First-principles data

At the rVV10 level, tetragonal VMnSe2 (P-4m2, tetragonal) shows a mean atomic volume of 20.1 Å^3/atom. At the vdW-DF2 level, Sc3GaN (Pm-3m) shows a mean atomic volume of 17.6 Å^3/atom. According to LAK, cubic CaNbOsGa (F-43m, cubic) has a mean atomic volume of 17.6 Å^3/atom. According to HSE, InGaAlSb2As (Cc) has a mean atomic volume of 28.6 Å^3/atom. At the BEEF-vdW level, Ga2PSb (R3m) shows a mean atomic volume of 25.7 Å^3/atom. At the HSE level, Hf4Ru (I4/m) (at 6 GPa) shows a mean atomic volume of 19.4 Å^3/atom. According to DFT-LDA, monoclinic CaSb2S3O (Cm, monoclinic) has a mean atomic volume of 23.0 Å^3/atom. At the HSE level, KNO2 (C2) shows a mean atomic volume of 18.9 Å^3/atom. Experiment gives KNO2 (Cm) a volume of 18.41 Å³/atom (diffraction). According to r²SCAN, cadmoselite (cadmium(II) selenide) (under biaxial strain of +2% in the (10-10) plane) has a mean atomic volume of 29.4 Å^3/atom. When unstrained CdSe (P63mc) is measured, the volume is 28.05 Å³/atom (diffraction). At the HSE level, InAl3As2SbP (Pm) shows a mean atomic volume of 25.1 Å^3/atom. At the r²SCAN level, tetragonal ordered Cs0.5Na0.5MgSb0.25As0.75 (I4mm, tetragonal) (under biaxial strain of -1.2% in the (001) plane) shows a mean atomic volume of 30.3 Å^3/atom. At the MACE-MPA-0 (machine-learned potential) level, W2Ni (I4/mcm) shows a mean atomic volume of 14.1 Å^3/atom.